Calculated properties

r²SCAN run on AgO (P42/mmc), +0.75% biaxial strain in the (001) plane finished: atomic volume = 14.6 Å³ per atom [observed: unstrained AgO (C2/c): volume = 13.33 Å³/atom (diffraction)]
GGA-PBE run on trigonal V₅HfCN₅ (P3m1) finished: atomic volume = 9.4 Å³ per atom
DFT-LDA run on rhombohedral In₃BiO₆ (R3), ε_biax = -1% in the (0001) plane finished: atomic volume = 13.3 Å³ per atom
PET-OMat-S (machine-learned potential) run on orthorhombic Ni₄PdCoFe₂ (Pmmm), -2.25% uniaxial deformation along [010] finished: atomic volume = 11.6 Å³ per atom
DFT-LDA run on monoclinic Pb₄GeSn₃ (P2) finished: atomic volume = 33.5 Å³ per atom
PET-OMAD-S (machine-learned potential) run on tetragonal SnSb₂Te₄ (I4̄m2), -2% uniaxial deformation along [001] finished: atomic volume = 31.7 Å³ per atom [observed: unstrained SnSb2Te4 (R-3m): volume = 31.94 Å³/atom (diffraction)]
r²SCAN+D3(BJ)-ATM run on hexagonal GaInS₂ (P6̄m2), at a pressure of 2 GPa finished: atomic volume = 22.8 Å³ per atom
PET-OMat-S (machine-learned potential) run on orthorhombic Fe₄CdB₄Pb (Cmmm), at a pressure of 8 GPa finished: atomic volume = 10.6 Å³ per atom
MACE-MPA-0 (machine-learned potential) run on monoclinic MoWO₄ (P2/c) (remark: doubtful: it relaxed to a cell whose proportions differ from the given one's by over 8%) finished: atomic volume = 12.4 Å³ per atom
PBE+D3(BJ) run on Mo3ReS8 (Imm2) finished: atomic volume = 17.2 Å³ per atom
rSCAN run on monoclinic Mg₄CaBaP₄ (P2/m) finished: atomic volume = 23.3 Å³ per atom
DFT-LDA run on trigonal SnCdCu₂O₄ (P3̄m1) finished: atomic volume = 12.1 Å³ per atom
r²SCAN+rVV10 run on hexagonal Al₂Ru₃ (P6̄m2) finished: atomic volume = 15.3 Å³ per atom
r²SCAN+D3(BJ) run on CuAu-ordered Ga₂AsP finished: atomic volume = 21.4 Å³ per atom
GGA-PBE run on monoclinic Ga₂Al₂As₃Bi (Pm), ε_biax = +1.5% in the (001) plane finished: atomic volume = 26.6 Å³ per atom
GGA-PBE run on monoclinic CrCsP₂Te₇ (C2), -1% uniaxial deformation along [100] finished: atomic volume = 40.1 Å³ per atom